Computed values

Formula  Symmetry  System  lab value  Theory  Result
GeSb2S4  R3m  Li substituting for Ge, 1 in 4  -  rev-vdW-DF2  cell length a 3.852 Å; c-axis lattice parameter 37.51 Å; avg. dopant–NN distance (3 neighbors) 2.459 Å; lattice volume change on a per-atom basis -1.186 %
boron nitride  P3m1  Zn at the B position (site 1 of 2), biaxial ε_∥ = +1% on (0001), doping level 1/18  -  rev-vdW-DF2  cell length a 2.536 Å; c-axis lattice parameter 6.552 Å; avg. dopant–NN distance (3 neighbors) 1.884 Å; lattice volume change on a per-atom basis 1.126 %
Ge3Si3N8  R-3m  Ga substituting for Si, 1 in 6  -  GGA-PBEsol  cell length a 5.671 Å; c-axis lattice parameter 13.98 Å; avg. dopant–NN distance (6 neighbors) 2.012 Å; lattice volume change on a per-atom basis 2.003 %
In2Ga2AlP5  Cm  -  -  GGA-PBEsol  cell length a 6.881 Å; b-axis length 3.974 Å; c-axis lattice parameter 16.41 Å
ScVS2Se2  P3m1  -  -  PBE+D3(BJ)  cell length a 3.330 Å; c-axis lattice parameter 12.48 Å
InGaAl4N6  P3m1  O at the N position (site 4 of 6), 1 in every 18 substituted  -  GGA-PBEsol  cell length a 3.185 Å; c-axis lattice parameter 15.65 Å; avg. dopant–NN distance (4 neighbors) 2.015 Å; lattice volume change on a per-atom basis 0.505 %
TaTiNb2C2  P3m1  W at the Ti position (site 1 of 2), 16.7% W substitution  -  GGA-PBE  cell length a 3.109 Å; c-axis lattice parameter 19.79 Å; avg. dopant–NN distance (3 neighbors) 2.121 Å; lattice volume change on a per-atom basis -0.256 %
Ti5Ge3  P6_3/mcm  Mn at the Ti position (15-fold site), 1 in every 20 substituted  -  GGA-PBEsol  cell length a 7.488 Å; c-axis lattice parameter 5.146 Å; avg. dopant–NN distance (15 neighbors) 2.994 Å; lattice volume change on a per-atom basis -0.557 %
ScInAl2N4  I-4  Y at the Sc position, 1 in every 4 substituted  -  GGA-PBEsol  cell length a 4.719 Å; c-axis lattice parameter 9.073 Å; avg. dopant–NN distance (4 neighbors) 2.207 Å; lattice volume change on a per-atom basis 1.497 %
Co2HfSi2  I4/mmm  -  -  GGA-PBEsol  cell length a 3.689 Å; c-axis lattice parameter 9.524 Å; ρ_calc 9.035 g/cm3; mean NN distance 2.342 Å; shortest interatomic distance 2.214 Å
Ga2NAs  P3m1  P at the As position (site 1 of 2), 1 in every 8 substituted  -  GGA-PBE  cell length a 3.640 Å; c-axis lattice parameter 11.99 Å; avg. dopant–NN distance (4 neighbors) 2.312 Å; lattice volume change on a per-atom basis -1.008 %
ordered BiTe0.5Se0.5  P3m1  Sn at the Bi position (site 6 of 6), 5.56% Sn substitution  -  PBE+D3(BJ)  cell length a 4.292 Å; c-axis lattice parameter 23.48 Å; avg. dopant–NN distance (6 neighbors) 3.152 Å; lattice volume change on a per-atom basis -0.097 %
CaNi2P2  I4/mmm  -  a = 3.916, c = 9.363 Å  GGA-PBEsol  cell length a 3.865 Å; c-axis lattice parameter 9.258 Å; ρ_calc 5.269 g/cm3; mean NN distance 2.399 Å; shortest interatomic distance 2.257 Å
aluminum orthoniobate  Cmmm  -  -  LDA  cell length a 6.340 Å; b-axis length 6.448 Å; c-axis lattice parameter 2.961 Å; ρ_calc 5.045 g/cm3; mean NN distance 1.924 Å; shortest interatomic distance 1.916 Å
ordered W0.5Mo0.5Si2  C2/m  -  -  LDA  cell length a 8.421 Å; b-axis length 3.187 Å; c-axis lattice parameter 6.374 Å; ρ_calc 8.224 g/cm3; mean NN distance 2.580 Å; conventional-cell β 112.2 deg
WMoSe3Te  P3m1  -  -  PBE+D3(BJ)  cell length a 3.327 Å; c-axis lattice parameter 13.00 Å
rock-salt indium mononitride  Fm-3m  -  InN (wurtzite, P63mc): density = 6810 kg/m³ (300 K)  GGA-PBEsol  cell length a 4.641 Å; ρ_calc 8.560 g/cm3; mean NN distance 2.320 Å; shortest interatomic distance 2.320 Å
wurtzite tin monocarbide  -  -  -  GGA-PBEsol  cell length a 3.560 Å; c-axis lattice parameter 5.828 Å
2H-MoS2  P63/mmc  Sc substituting for Mo, 1 in 8  -  PBE+D3(BJ)  cell length a 3.199 Å; c-axis lattice parameter 11.93 Å; avg. dopant–NN distance (6 neighbors) 2.479 Å; lattice volume change on a per-atom basis 2.091 %
Ti2VCN2  P-3m1  Nb at the vanadium position, 1 in every 4 substituted  -  GGA-PBE  cell length a 3.011 Å; c-axis lattice parameter 7.398 Å; avg. dopant–NN distance (6 neighbors) 2.139 Å
ordered Hf0.5Zr0.5Se2  P-3m1  As at the Se position (next to 3 Hf), 1 in every 16 substituted  -  PBE+D3(BJ)  cell length a 3.725 Å; c-axis lattice parameter 11.97 Å; avg. dopant–NN distance (3 neighbors) 2.655 Å; lattice volume change on a per-atom basis -1.531 %
ZrZnP  P31m  -  -  GGA-PBE  cell length a 6.726 Å; c-axis lattice parameter 3.715 Å
CoNi3Si4  Pm  +2% biaxial strain in the (100) plane, indexed on the ordered cell  -  GGA-PBEsol  cell length a 5.046 Å; b-axis length 3.304 Å; c-axis lattice parameter 5.738 Å
ordered Sn0.5Si0.5O2  P2_1  Cl at the O position (site 3 of 8), 1 in every 16 substituted  -  GGA-PBEsol  cell length a 7.594 Å; b-axis length 7.679 Å; c-axis lattice parameter 7.597 Å; avg. dopant–NN distance (2 neighbors) 2.230 Å; lattice volume change on a per-atom basis 4.976 %
Si4C3Ge  Amm2  As substituting for Ge, 1 in 4  -  GGA-PBEsol  cell length a 3.136 Å; b-axis length 6.672 Å; c-axis lattice parameter 9.461 Å; avg. dopant–NN distance (4 neighbors) 2.266 Å; lattice volume change on a per-atom basis -1.140 %
Ta2CN  Pmma  H at the N position, 1 in every 8 substituted  -  r²SCAN  cell length a 5.788 Å; b-axis length 3.002 Å; c-axis lattice parameter 5.183 Å; avg. dopant–NN distance (6 neighbors) 2.323 Å; lattice volume change on a per-atom basis 0.198 %
HfSnS4  P-3m1  Bi substituting for Hf, 1 in 4  -  r2SCAN+rVV10  cell length a 3.683 Å; avg. dopant–NN distance (6 neighbors) 2.681 Å
RuFe2Pt  P4/mmm  Ag at the Ru position, 1 in every 8 substituted  -  GGA-PBEsol  cell length a 3.827 Å; c-axis lattice parameter 3.516 Å; avg. dopant–NN distance (12 neighbors) 2.685 Å; lattice volume change on a per-atom basis 0.993 %
silicon(IV) oxide  P6_322  -  a = 5.01 Å (β-tridymite (intermediate))  GGA-PBEsol  cell length a 5.061 Å; c-axis lattice parameter 8.595 Å
CaMn2O4  Fddd  Ge substituting for Mn, 1 in 8  -  GGA-PBE  cell length a 7.072 Å; b-axis length 9.139 Å; c-axis lattice parameter 10.54 Å; avg. dopant–NN distance (4 neighbors) 1.923 Å; lattice volume change on a per-atom basis 0.088 %
ordered ZnS0.5Se0.5  R3m  P at the Se position, 1 in every 7 substituted  -  GGA-PBEsol  cell length a 3.855 Å; c-axis lattice parameter 19.13 Å; avg. dopant–NN distance (4 neighbors) 2.288 Å; lattice volume change on a per-atom basis -0.997 %
HfTlAlBi2  P-4m2  -  -  GGA-PBEsol  cell length a 4.137 Å; c-axis lattice parameter 9.046 Å